Computed values

Experiment gives TlInTe2 (I4/mcm) a = 8.494 Å.
Q: What does r²SCAN+D3 give for TlSe-type TlInTe2?
A: The a-axis lattice constant is 8.561 angstrom and the cell length c is 7.239 angstrom.

When CaCl2 (Pnnm) is measured, a = 6.261, b = 6.429, c = 4.167 Å (298 K, X-ray powder diffraction, on the paper's own axes).
Q: What does r²SCAN0 give for orthorhombic CaCl2 (Pnnm, No. 58)?
A: The a-axis lattice constant is 6.249 angstrom, the lattice constant b is 6.491 angstrom and the cell length c is 4.155 angstrom.

Experimentally, Cu2Sb (P4/nmm) has a = 4.001, c = 6.103 Å (295 K, powder XRD).
Task: estimate the OFR2 result for cuprostibite (Cu2Sb).
Answer: a-axis lattice constant 3.967 angstrom and cell length c 6.037 angstrom

In the lab, RbF (Fm-3m) shows a = 5.63 Å (NaCl structure, x-ray diffraction).
Task: estimate the revPBE+D3 result for B1 RbF.
Answer: a-axis lattice constant 5.751 angstrom

Experiment gives VNi3 (I4/mmm) a = 3.55 Å (TiAl3 type (DO22)).
Q: What does vdW-DF2 give for D022 VNi3 (I4/mmm, No. 139)?
A: The a-axis lattice constant is 3.611 angstrom and the cell length c is 7.381 angstrom.

Experimentally, ZnGa2O4 (Fd-3m) has a = 8.338 Å (Rietveld refinement of powder diffraction).
Task: estimate the r²SCAN0 result for spinel ZnGa2O4 (Fd-3m, No. 227).
Answer: a-axis lattice constant 8.270 angstrom

In the lab, Li2In2GeS6 (Cc) shows a = 12.165, b = 7.084, c = 12.131 Å (single crystal, 296 K, single-crystal diffraction, on the paper's own axes).
Q: What does LAK give for monoclinic Li2In2GeS6 (Cc, No. 9)?
A: The a-axis lattice constant is 12.443 angstrom, the lattice constant b is 7.204 angstrom, the cell length c is 12.405 angstrom and the lattice angle β is 110.24 °.

Task: estimate the r²SCAN result for monoclinic GaBr3 (P2_1/c, No. 14).
Answer: a-axis lattice constant 9.022 angstrom, lattice constant b 5.789 angstrom and cell length c 11.230 angstrom

Measurements on MnS (F-43m) find a = 5.6 Å (zincblende, 298 K, red form).
Task: estimate the r²SCAN+rVV10 result for beta-MnS (F-43m).
Answer: a-axis lattice constant 5.515 angstrom

Experiment gives LaC2 (I4/mmm) a = 3.94, c = 6.572 Å (body-centred tetragonal).
Task: estimate the SCAN result for CaC2-type LaC2.
Answer: a-axis lattice constant 3.947 angstrom and cell length c 6.562 angstrom

Experimentally, NaVSi2O6 (C2/c) has a = 9.634, b = 8.741, c = 5.296 Å (on the paper's own axes).
Q: What does PBE+U give for monoclinic NaVSi2O6 (C2/c, No. 15)?
A: The a-axis lattice constant is 9.782 angstrom, the lattice constant b is 8.825 angstrom, the cell length c is 5.369 angstrom and the lattice angle β is 106.85 °.

Q: What does r²SCAN+D3 give for orthorhombic Al2W3O12 (remark: D3 may have made this false)?
A: The a-axis lattice constant is 12.507 angstrom, the lattice constant b is 9.046 angstrom and the cell length c is 9.119 angstrom.

As measured, Tm2ZnS4 (Pnma) has a = 13.308, b = 7.769, c = 6.285 Å (diffraction, on the paper's own axes).
Task: estimate the r²SCAN+D3 result for orthorhombic Tm2ZnS4 (Pnma, No. 62).
Answer: a-axis lattice constant 13.236 angstrom, lattice constant b 7.710 angstrom and cell length c 6.231 angstrom

Experimentally, LiAlO2 (P41212) has a = 5.159, c = 6.27 Å (345 K, diffraction).
Task: estimate the HSE06 result for tetragonal gamma-LiAlO2.
Answer: a-axis lattice constant 5.169 angstrom and cell length c 6.233 angstrom

When AgAlS2 (I-42d) is measured, a = 5.707, c = 10.28 Å (chalcopyrite, 298 K).
Q: What does RPBE give for chalcopyrite AgAlS2 (I-42d, No. 122)?
A: The a-axis lattice constant is 5.836 angstrom and the cell length c is 10.577 angstrom.

In experiments on NbNi3 (Pmmn), a = 4.26, b = 5.116, c = 4.565 Å (diffraction, on the paper's own axes).
Task: estimate the LAK result for orthorhombic NbNi3 (Pmmn, No. 59).
Answer: a-axis lattice constant 4.283 angstrom, lattice constant b 5.143 angstrom and cell length c 4.586 angstrom

Experimentally, LaV2Al20 (Fd-3m) has a = 14.623 Å (293 K, diffraction).
Q: What does HSE06+D3 give for cubic LaV2Al20 (Fd-3m, No. 227)?
A: The a-axis lattice constant is 14.267 angstrom.

Experiment gives LaCu2 (P6/mmm) a = 4.346, c = 3.82 Å (300 K, powder X-ray diffraction).
Task: estimate the r²SCAN result for hexagonal LaCu2 (P6/mmm, No. 191).
Answer: a-axis lattice constant 4.303 angstrom and cell length c 3.875 angstrom

As measured, Ta4AlC3 (P63/mmc) has a = 3.087, c = 23.7 Å (β (413 MAX phase)).
Q: What does r²SCAN+D3 give for hexagonal Ta4AlC3 (P6_3/mmc, No. 194)?
A: The a-axis lattice constant is 3.078 angstrom and the cell length c is 24.522 angstrom.

Measurements on FeGe (P6/mmm) find a = 4.993, c = 4.053 Å (B35 (CoSn-type) kagome, single crystal, 270 K, synchrotron single-crystal XRD).
Task: estimate the optB86b-vdW result for hexagonal FeGe.
Answer: a-axis lattice constant 4.929 angstrom and cell length c 4.020 angstrom

When KOs2O6 (Fd-3m) is measured, a = 10.107 Å.
Task: estimate the vdW-DF2 result for pyrochlore KOs2O6.
Answer: a-axis lattice constant 10.339 angstrom

Q: What does HSE06+D3 give for Rh2TiSn (I4/mmm)?
A: The a-axis lattice constant is 4.046 angstrom and the cell length c is 7.179 angstrom.

When Zr2Ni (I4/mcm) is measured, a = 6.483, c = 5.267 Å (CuAl2 (C16) type, 298 K).
Q: What does BLYP give for C16 Zr2Ni (I4/mcm)?
A: The a-axis lattice constant is 6.563 angstrom and the cell length c is 5.338 angstrom.

Experiment gives Sc (P63/mmc) a = 3.31, c = 5.26 Å (hcp, 298 K).
Task: estimate the vdW-DF2 result for hcp Sc (P63/mmc).
Answer: a-axis lattice constant 3.337 angstrom and cell length c 5.177 angstrom